DFT results

Compound  Symmetry  Case  Theory  Remark  Result  lab value
BaOsF6  R-3  (11-20) facet, 11.2-Å-thick slab  HSE06  -  net moment 0.25 μB/atom  -
SnGeSi2O8  P2/m  neutral Si vacancy, 48-atom cell  r2SCAN+rVV10  -  net spin moment of the cell 4 μB; largest spin moment on one atom 0.680 μB  -
SrCa8Mg4  I4/mmm  Ba-for-Ca substitution (Ba(Ca)) (12-fold site), Ba doping level: 12.5%  r2SCAN+SOC  -  density of states within about 0.4 eV of the Fermi level 0.961 states/eV per atom  -
alpha-Ta2C  P-3m1  In-for-Ta substitution (In(Ta)), substituted fraction x = 1/18  r2SCAN  -  substitution energy 3.38 eV  -
ordered Ga0.2Al0.8P0.2Sb0.8  Imm2  (100) facet, 8.5-Å-thick slab  WC  doubtful: it includes the strain energy of another functional's geometry  surface energy 0.65 J/m2  -
Ba2CdH6  I4/mmm  neutral Cd-on-Ba antisite, 36-atom cell, from the pure elements  SevenNet-0 (machine-learned potential)  -  defect formation energy 1.80 eV  -
La3Pd2NiSn3  P31m  Al substituting for Sn, 1 in 9  N12  doubtful: it includes the strain energy of another functional's geometry  substitution energy 0.62 eV  -
Y3Ru2Ge4  C2/m  (010) surface, 4.3 Å film  HSE06  doubtful: it includes the strain energy of another functional's geometry  surface energy 1.57 J/m2  -
Heusler Ni2MnSn  Fm-3m  -  PBEsol  -  volume 13.2 Å³/atom  volume 13.91 Å³/atom (diffraction)
gamma-Si3N4  Fd-3m  -  TASK  -  theoretical widest gap near the Fermi level 4.914 eV; theoretical gap between filled and empty levels 4.914 eV  band gap 4.85 eV (powder, soft X-ray emission and absorption)
SrCuO2  Cmcm  Rb-for-Sr substitution (Rb(Sr)), substituted fraction x = 1/8  PBEsol  -  density of states within about 0.4 eV of the Fermi level 0.168 states/eV per atom  -
ThSi2-type YSi2  I4_1/amd  Ti-for-Y substitution (Ti(Y)), substituted fraction x = 1/10  r2SCAN+rVV10  -  density of states within about 0.4 eV of the Fermi level 0.431 states/eV per atom  -
MnHfF6  Fm-3m  -  HSE12  -  theoretical widest gap near the Fermi level 6.534 eV; theoretical gap between filled and empty levels 6.534 eV; largest spin moment on one atom 4.491 μB  -
Ge  -  Zn substitutional (Zn(Ge)), substituted fraction x = 1/54  vdW-DF-cx  -  density of states within about 0.4 eV of the Fermi level 0.107 states/eV per atom  -
Sc2BiSe  R3m  (11-20) facet, 5.8-Å-thick slab  PBEsol  -  surface energy 0.95 J/m2  -
SrCaNI  P6_3mc  neutral I monovacancy (V(I)), supercell size: 32 atoms, reference: pure elements  r2SCAN  -  defect formation energy 3.63 eV  -
Sc3GeS2  -  (001)-oriented film, slab thickness ca. 11 Å, Miller indices {110} in the underlying cubic lattice, Ga substitution at the outermost Sc positions  HSE06  -  theoretical band gap 0.00 eV  -
CaIr2Sn2  P4/nmm  (110) surface, 8.7 Å film  r2SCAN  -  density of states within about 0.2 eV of the Fermi level 0.512 states/eV per atom  -
YTaN2  Pnma  (010) facet, 6.4-Å-thick slab  HSE12s+SOC  doubtful: it includes the strain energy of another functional's geometry  surface energy 2.08 J/m2  -
Cu8In  I4/mmm  -  SOGGA  -  energy of formation 0.01 eV/atom  -
Cd2Zn2Se3Te  Pm  neutral Te interstitial, 32-atom cell  r2SCAN  -  theoretical widest gap near the Fermi level 1.098 eV; theoretical gap between filled and empty levels 1.098 eV  -
ordered Sn0.1Ge0.9  Imm2  neutral O at an interstitial site (O(i)), 30-atom supercell, Ge-rich conditions  PBEsol  doubtful: it relaxed to a cell whose proportions differ from the given one's by over 8%  defect formation energy -1.46 eV  -
ScZr2In3  Cmmm  Ta-for-Sc substitution (Ta(Sc)), substituted fraction x = 1/6  HSE06  -  density of states within about 0.4 eV of the Fermi level 0.546 states/eV per atom  -
Sb2S3  P-1  Pb-for-Sb substitution (Pb(Sb)) (site 3 of 4), substituted fraction x = 1/16  vdW-DF3-opt1  -  theoretical gap between filled and empty levels 0.000 eV  -